First-principles data

| formula | space group | theory | result | experiment |
|---|---|---|---|---|
| chalcopyrite CuInSe2 | I-42d | DFT (PBEsol) | Hill shear modulus 22.49 GPa; E_VRH 60.28 GPa; elastic modulus C11 80.50 GPa; elastic modulus C12 54.00 GPa; elastic modulus C13 54.15 GPa; elastic modulus C33 81.35 GPa | shear modulus = 21.81 GPa (polycrystal, 295 K, from pulse-echo speeds of sound), Young's modulus = 68.8 GPa (chalcopyrite, ultrasound) |
| Zn4SnSiO8 | F-43m | DFT (PBEsol) | Hill shear modulus 47.37 GPa; E_VRH 130.4 GPa; elastic modulus C11 215.1 GPa; elastic modulus C12 156.0 GPa; elastic modulus C44 64.94 GPa | - |
| orthorhombic NiRhYLa | Amm2 | PET-OMat-S (machine-learned potential) | Hill shear modulus 20.08 GPa; E_VRH 55.23 GPa; Poisson's ratio (Voigt–Reuss–Hill average) 0.375; speed of sound (longitudinal, polycrystalline) 3.701 km s⁻¹; transverse wave speed cT in a polycrystalline solid 1.654 km s⁻¹; Debye temperature (elastic) 198.2 K | - |
| Al5P3AsSb | R3m | PET-OMat-S (machine-learned potential) | Hill shear modulus 37.63 GPa; E_VRH 95.51 GPa; elastic modulus C11 121.1 GPa; elastic modulus C12 42.65 GPa; elastic modulus C13 37.78 GPa; elastic modulus C33 143.1 GPa | - |
| monoclinic Ba4TeSI2 | P2/m | PET-OMat-S (machine-learned potential) | Hill shear modulus 11.42 GPa; E_VRH 29.40 GPa; Poisson's ratio (Voigt–Reuss–Hill average) 0.287; speed of sound (longitudinal, polycrystalline) 2.823 km s⁻¹; transverse wave speed cT in a polycrystalline solid 1.542 km s⁻¹; Debye temperature (elastic) 147.7 K | - |
| tetragonal In2Au2Ba | I4/mmm | PET-OMAD-S (machine-learned potential) | Hill shear modulus 16.22 GPa; E_VRH 44.66 GPa; elastic modulus C11 81.32 GPa; elastic modulus C12 38.97 GPa; elastic modulus C13 56.26 GPa; elastic modulus C33 80.61 GPa | - |
| tetragonal AlAgPd2 | P4/mmm | PET-OMat-S (machine-learned potential) | Hill shear modulus 47.70 GPa; E_VRH 127.2 GPa; elastic modulus C11 186.8 GPa; elastic modulus C12 87.30 GPa; elastic modulus C13 106.2 GPa; elastic modulus C33 169.5 GPa | - |
| Sn4Ge7Si | P3m1 | MACE-MPA-0 (machine-learned potential) | Hill shear modulus 26.18 GPa; E_VRH 68.66 GPa; elastic modulus C11 92.30 GPa; elastic modulus C12 42.51 GPa; elastic modulus C13 40.02 GPa; elastic modulus C33 118.2 GPa | - |